DFT results

Al2 O3 (C2/c) was studied in PBE0@PBE, where its calculated electronic band gap equals 7.20 eV. In experiments on Al2 O3 (R-3c), the band gap is 8.8 eV.
Within GLLB-SC, O2 Ti1 (P42/nmc) (constrained to the HfO2 lattice) is found to have an electron effective mass of 1.00 m0. Measurements on unstrained O2 Ti1 (anatase, I41/amd) find an electron mass of 1 m_e (smallest effective mass, slightly oxygen-deficient).
A 2D form of Br2 Ti1 was studied in hybrid DFT (HSE06), where its calculated smallest valence-to-conduction band gap at the same k-point equals 0.907 eV.
Al2 B2 N3 P1 (Pmm2) was studied in rSCAN, where its density of states within about 0.2 eV of the Fermi energy equals 0.153 states/eV per atom.
Within DFT (PBE), chalcopyrite MgSiP2 is found to have a theoretical density of 2.244 g cm⁻³, an average distance from each atom to its closest neighbor of 2.338 angstrom, a unit-cell parameter a of 5.746 angstrom, a c of 10.25 angstrom and a mean P-site bond distance (CN = 2) of 2.265 angstrom. As measured, it has a density of 2.3 g/cm³ (chalcopyrite, 298 K, X-ray) and a = 5.718 Å (chalcopyrite, 298 K).
Within PET-OMAD-S (machine-learned potential), PbC (R-3m) is found to have an atomic volume of 20.7 Å3/atom.
Within PET-OMat-S (machine-learned potential), N1 Zr1 (P63/mmc) is found to have a total energy with respect to the NaCl-type structure of 345.1 meV per atom.
Within HSE06@PBE, Ag2 Br6 Sn1 (Fm-3m) is found to have a calculated smallest valence-to-conduction band gap at the same k-point of 1.815 eV.
Cl2 Cr1 (Pnn2) (ε_biax = -0.8% in the (001) plane) was studied in DFT (PBEsol) (remark: doubtful: the result may have an error that comes from the set-up or the analysis), where its electron effective mass equals 2.11 m0.
Within DFT (r2SCAN), Hf1 Ta1 W4 (F-43m) (remark: doubtful: it includes the strain energy of another functional's geometry) is found to have a heat of formation of -0.07 eV atom⁻¹.
Within SevenNet-l3i5+D3(BJ) (machine-learned potential), Zn2SSe (R3m) (at 1 GPa) is found to have an atomic volume of 20.8 Å3/atom.
Ge3Si3N8 (Pm) (+1% uniaxial strain along [001]) was studied in DFT (PBE), where its longest center-to-vertex distance in the N coordination polyhedron equals 1.873 angstrom and its average Poisson strain equals -0.285 %.
Within rVV10, MoSn4S10 (P-3m1) (remark: doubtful: the average over energy may be far from the value at the Fermi level itself, and can even change the other way) is found to have a density of states within about 0.4 eV of the Fermi energy of 0.231 states/eV per atom.
Within PET-MAD-S 1.6 (machine-learned potential), BAlP2 (R3m) is found to have an atomic volume of 15.9 Å3/atom.
Within DFT (r2SCAN), PtSn4 (Ccce) (remark: doubtful: the k-mesh, or the interpolation on it, may be too coarse) is found to have a unit-cell parameter a of 6.461 angstrom and a c of 6.459 angstrom. In the lab, it shows a = 6.421, b = 11.359, c = 6.377 Å (orthorhombic PtSn4 type, single crystal, 300 K, Ccca setting, single-crystal X-ray diffraction, on the paper's own axes).
F8 Pb1 Sr3 (C2/m) was studied in DFT (PBEsol) (remark: doubtful), where its hole effective mass mh* harmonically averaged over directions equals 4.913 m0.